rhombohedral LaAlO3 (R-3c) was studied in GGA-PBEsol (remark: without LO-TO splitting), where its highest phonon wavenumber at q = 0 (without LO–TO splitting) equals 755 cm^-1.
Nb2CuCo (P4/mmm) (-3% uniaxial strain along [110]) was studied in GGA-PBE, where its net magnetization equals 0.00 μB per atom.
Ca3In (Fm-3m) was studied in GGA-PBEsol, where its V/N equals 31.2 Å^3/atom.
orthorhombic AlAgSeS (I212121) was studied in GGA-PBE, where its theoretical density equals 4.362 g/cm3, its mean nearest-neighbour distance equals 2.395 angstrom, its unit-cell edge length a equals 5.805 angstrom, its b equals 5.964 angstrom, its cell length c equals 10.81 angstrom and its ⟨d⟩ from the Al site to its 4 NNs equals 2.353 angstrom.
Within GGA-PBEsol, orthorhombic Ti3GeO8 (Cmmm) (at the lattice parameters of Sn3GeO8) is found to have a softest optical mode frequency at q = 0 (negative if unstable) of -264.5 cm^-1.
trigonal BiV6N2 (P312) was studied in GGA-PBE, where its computed electronic band gap equals 0.00 eV.
In the lab, SnS (Pnma) shows a volume of 24.31 Å³/atom (diffraction). orthorhombic SnS (Imm2) was studied in rev-vdW-DF2, where its V/N equals 24.6 Å^3/atom.
trigonal FeMoPBi (P3m1) (+1.12% [0001]/[1-100] shear strain) was studied in GGA-PBE, where its net magnetization equals 0.32 μB per atom.
tetragonal Ga3N2As (I-4m2) was studied in revPBE, where its mean density of states in a window of roughly ±0.2 eV centred on E_F equals 0.097 states/eV per atom.
cubic AlAuFeMn (F-43m) was studied in GGA-PBEsol, where its V/N equals 13.5 Å^3/atom.
tetragonal CoFeMo4B4 (P4/m) (-2% biaxial strain parallel to (110)) was studied in r²SCAN+rVV10, where its net magnetization equals 0.33 μB per atom.
Within GFN1-xTB (tight binding), tetragonal WSe3 (P4/ncc) (-3% biaxial strain parallel to (001)) is found to have a harmonic average of the effective mass of holes over crystal directions of 1.160 m_0, an E(ε) − E(0) of 14.84 meV/atom and a ⟨σ_∥⟩ (tension positive) of -3.059 GPa.
trigonal GaInSb2 (P3m1) was studied in GGA-PBEsol (remark: doubtful), where its modulus of rigidity (Hill average) equals 24.40 GPa, its E_VRH equals 62.19 GPa, its second-order elastic constant C11 equals 80.64 GPa, its second-order elastic constant C12 equals 30.94 GPa, its second-order elastic constant C13 equals 23.13 GPa and its second-order elastic constant C33 equals 98.40 GPa.
Within PBE+D3, trigonal CdCl2 (P-3m1) (remark: doubtful: it includes the strain energy of another functional's geometry) is found to have a ΔE relative to R-3m of -0.48 meV/atom.
Within PET-OMat-S (machine-learned potential), orthorhombic GeSi3 (Fmm2) is found to have a V/N of 22.3 Å^3/atom.
Within HSE03, rhombohedral InScN2 (R-3m) is found to have a computed minimum direct band gap of 3.579 eV.
Mg4Se3Te (Cm) was studied in GGA-PBE, where its computed minimum direct band gap equals 2.084 eV.
Within HSE06, rhombohedral ScLuCl6 (R3) is found to have a computed electronic band gap of 5.49 eV.
trigonal Al2Ga4P3As3 (P3m1) (ε = +1% along [11-20], all other strain components zero) was studied in r²SCAN+D3(BJ), where its m_e* equals 0.15 m_0.
Within PBE+D3(BJ), TaWS4 (P-6m2) is found to have a unit-cell edge length a of 3.227 angstrom, a cell length c of 12.03 angstrom, a theoretical density of 7.543 g/cm3 and a mean nearest-neighbour distance of 2.436 angstrom.
trigonal Nb2ZrSnS8 (P3m1) (-0.8% biaxial strain parallel to (0001)) was studied in GFN1-xTB (tight binding) (remark: doubtful: it relaxed to a cell whose proportions differ from the given one's by over 8%), where its mean density of states in a window of roughly ±0.4 eV centred on E_F equals 0.698 states/eV per atom, its E(ε) − E(0) equals 0.528 meV/atom and its ⟨σ_∥⟩ (tension positive) equals -0.895 GPa.
Within rev-vdW-DF2, Ge2SbGaTe5 (P3m1) (-2.4% biaxial strain in the (0001) plane) (remark: doubtful) is found to have a mean density of states in a window of roughly ±0.2 eV centred on E_F of 0.349 states/eV per atom and an E(ε) − E(0) of 7.661 meV/atom.
As measured, unstrained YTaO4 (P2/c) has a volume of 12.22 Å³/atom (diffraction). M'-YTaO4 (P2/c) (-1% biaxial strain in the (010) plane) was studied in PET-OMat-S (machine-learned potential), where its V/N equals 12.5 Å^3/atom.
orthorhombic Al4TaTi (Imma) (+0.8% biaxial strain parallel to (100)) was studied in GGA-PBEsol, where its mean density of states in a window of roughly ±0.4 eV centred on E_F equals 0.478 states/eV per atom, its E(ε) − E(0) equals 1.441 meV/atom and its ⟨σ_∥⟩ (tension positive) equals 1.884 GPa.
Within r²SCAN, HfZrTi2O8 (P422) is found to have a unit-cell edge length a of 5.069 angstrom, a cell length c of 4.876 angstrom, a theoretical density of 6.539 g/cm3, a mean nearest-neighbour distance of 1.922 angstrom, a shortest bond length from O to its first coordination sphere of 1.868 angstrom and a d_max from O to its first coordination shell of 1.868 angstrom.
hexagonal NbTa2HfN4 (P-6m2) (P-6m2 chemical order, 40% hetero-pairs) was studied in LDA (remark: doubtful: it includes the strain energy of another functional's geometry), where its total energy with respect to the P3m1 configuration with 20% unlike-atom pairs equals -5.731 meV/atom.
rhombohedral AlGaO3 (R3m) (-0.8% biaxial strain parallel to (11-20)) was studied in MACE-MPA-0 (machine-learned potential), where its E(ε) − E(0) equals 1.243 meV/atom and its ⟨σ_∥⟩ (tension positive) equals -2.541 GPa.
Within r²SCAN, hexagonal Ru4GeSi (P-6m2) (at 6 GPa) (remark: doubtful) is found to have a maximum site-projected spin moment of 1.015 Bohr magnetons.
Within LDA, Sn2SSe (P4/mmm) (on the lattice of Ge2SSe) is found to have a mean nearest-neighbour distance of 2.709 angstrom and a ⟨d⟩ from the Sn site to its 6 NNs of 2.709 angstrom.
Within GGA-PBE, orthorhombic NbTaCs2O6 (Pmm2) is found to have a theoretical density of 5.668 g/cm3, a mean nearest-neighbour distance of 2.130 angstrom, a unit-cell edge length a of 3.857 angstrom, a b of 7.713 angstrom, a cell length c of 6.260 angstrom and a ⟨d⟩ from the Cs site to its 12 NNs of 3.371 angstrom.
Within GGA-PBEsol, cubic In4Ni4Eu3 (I-43m) is found to have a mean density of states in a window of roughly ±0.4 eV centred on E_F of 1.565 states/eV per atom, a spin polarisation in the vicinity of the Fermi level of 60.30 % and a maximum site-projected spin moment of 6.563 Bohr magnetons.
orthorhombic PbCl2 (+3% biaxial strain parallel to (001)) was studied in r²SCAN (remark: doubtful), where its harmonic average of the effective mass of holes over crystal directions equals 4.205 m_0.